{"compound": "ordered AlSb0.6As0.4", "space_group": "No. 8", "method": "DFT-PBEsol", "lowest zone-center optical phonon frequency (negative if imaginary) [cm^-1]": 56.32}
{"compound": "ordered Al2CS0.5Se0.5", "space_group": "No. 82", "system": "+5.4% shear, axes [100] and [001]", "method": "DFT-r2SCAN", "lowest zone-center optical phonon frequency (negative if imaginary) [cm^-1]": 173.0, "one-third of the trace of the high-frequency dielectric tensor": 6.351, "orientationally averaged refractive index in the long-wavelength limit": 2.520}
{"compound": "BaSi6N8O", "space_group": "Imm2", "system": "-2.4% biaxial strain in the (001) plane", "method": "DFT-r2SCAN", "lowest zone-center optical phonon frequency (negative if imaginary) [cm^-1]": 80.36, "one-third of the trace of the high-frequency dielectric tensor": 3.979, "orientationally averaged refractive index in the long-wavelength limit": 1.995}
{"compound": "SnLiRbCl6", "space_group": "No. 149", "system": "+1.6% (0001) biaxial strain", "method": "DFT-HSE06", "lowest zone-center optical phonon frequency (negative if imaginary) [cm^-1]": 43.48}
{"compound": "CuSc2Mg2", "space_group": "No. 139", "system": "uniaxially strained by -1% along [100]", "method": "DFT-PBEsol", "lowest zone-center optical phonon frequency (negative if imaginary) [cm^-1]": 123.9}
{"compound": "SrAl2Si2O8", "space_group": "P-3", "method": "MACE-MPA-0 (machine-learned potential)", "lowest zone-center optical phonon frequency (negative if imaginary) [cm^-1]": 103.7}
{"compound": "WAl5", "space_group": "R32", "system": "+3.6% uniaxial strain along [1-100]", "method": "EAM (force field)", "remark": "doubtful: it relaxed to a cell whose proportions differ from the given one's by over 8%", "lowest zone-center optical phonon frequency (negative if imaginary) [cm^-1]": 57.50}
{"compound": "α-cristobalite SiO2", "method": "DFT-r2SCAN", "lowest zone-center optical phonon frequency (negative if imaginary) [cm^-1]": 49.24}
{"compound": "NS", "space_group": "P21/c", "system": "at 6 GPa", "method": "r2SCAN+D3(BJ)", "remark": "doubtful: a label or description may not fit the structure that was computed", "lowest zone-center optical phonon frequency (negative if imaginary) [cm^-1]": 129.8}
{"compound": "W2IrRu", "space_group": "I4/mmm", "system": "on the lattice of W2IrCo", "method": "DFT-r2SCAN", "lowest zone-center optical phonon frequency (negative if imaginary) [cm^-1]": 149.5}
{"compound": "NiSbO2", "space_group": "No. 20", "system": "+3% axial strain along [100] at fixed cross-section", "method": "MACE-MPA-0 (machine-learned potential)", "remark": "doubtful: it relaxed to a cell whose proportions differ from the given one's by over 8%", "lowest zone-center optical phonon frequency (negative if imaginary) [cm^-1]": -139.8}
{"compound": "8H-SiC", "system": "at a pressure of 6 GPa", "method": "r2SCAN+D4", "lowest zone-center optical phonon frequency (negative if imaginary) [cm^-1]": 115.4, "one-third of the trace of the high-frequency dielectric tensor": 6.517, "orientationally averaged refractive index in the long-wavelength limit": 2.553, "optical birefringence (extraordinary minus ordinary)": 0.032, "measured": "SiC (8-layer polytype, P63mc): size of the birefringence = 0.0377 (doped, at 584 nm, interference fringes in a prism); SiC (α) at ambient pressure: electronic permittivity = 6.7 (from n squared); SiC (α, wurtzite, P63mc) at ambient pressure: refractive index = 2.65 (300 K)"}
{"compound": "VSn3S7Te", "space_group": "No. 156", "system": "at the lattice parameters of Sn3ZrS7Te", "method": "rVV10", "lowest zone-center optical phonon frequency (negative if imaginary) [cm^-1]": 16.58}
{"compound": "V2Cu3O8", "space_group": "No. 2", "method": "DFT-PBEsol", "remark": "doubtful: it relaxed to a cell whose proportions differ from the given one's by over 8%", "lowest zone-center optical phonon frequency (negative if imaginary) [cm^-1]": 58.34}
{"compound": "MgSiO3 post-perovskite", "system": "uniaxially strained by +1% along [010]", "method": "r2SCAN+D4", "lowest zone-center optical phonon frequency (negative if imaginary) [cm^-1]": 204.0, "one-third of the trace of the high-frequency dielectric tensor": 3.180, "orientationally averaged refractive index in the long-wavelength limit": 1.783, "measured": "unstrained MgSiO3 (Pbca): electronic permittivity = 2.76 (along a, 60 K, polarised infrared reflectance); unstrained MgSiO3 (clinoenstatite): refractive index = 1.66 (at 589 nm, single listed index)"}
{"compound": "Hg3Zn3Se2S4", "space_group": "No. 8", "method": "DFT-HSE06", "lowest zone-center optical phonon frequency (negative if imaginary) [cm^-1]": 27.67}